Formula	Symmetry	Case	Theory	Remark	Theoretical band gap [eV]	experiment
NiCoSi2	Pmn21	-	r2SCAN	-	0.0	-
Bi2FeCaO6	R3	-	r2SCAN	-	0.0	-
K2O	Pnma	-	DD-r²SCANH	-	5.1	-
Pb5Se3Te2	C2/m	at 1.5 GPa	GW (G₀W₀@r²SCAN)	-	0.8	-
C4H10N4O2	P-1	at 4 gigapascals	rVV10	doubtful: the cell isn't fully relaxed	4.7	-
HfSTe	Aem2	-	HSE06	-	0.3	-
C8H20AsLiO4	C2/c	at 3 gigapascals	PBEsol+D3(BJ)	-	0.0	-
Hf2Zr2CrN5	Immm	spins ferromagnetic	HSE06	-	0.0	-
Al3MnY3SiGe	P-6	ferromagnetic (10-10) planes stacked antiferromagnetically	HISS	-	0.0	-
Fe3YB4O12	R32	at 16 gigapascals	HSE06	-	3.5	-
Ga2CuPS2	I-4m2	+4.5% [001] uniaxial strain	r2SCAN	-	0.8	-
Mg4HgS5	I-4	-	revTPSS	-	2.6	-
Pb2SeS	P-4m2	-	HSEsol	-	0.7	PbS0.5Se0.5 (alloy, Fm-3m): band gap 0.33 eV (300 K)
cubic SnNb3	-	-	HSE06	-	0.0	band gap 0 eV (A15, a metal, no gap)
GeSe	P63/mmc	-2.4% (10-10) biaxial strain	HISS	-	0.0	unstrained GeSe (Pnma): band gap 1.2 eV (optical)
Al2SrCa2As4	C2/m	[001]–[010] shear strain: +2.25%	r2SCAN	-	0.3	-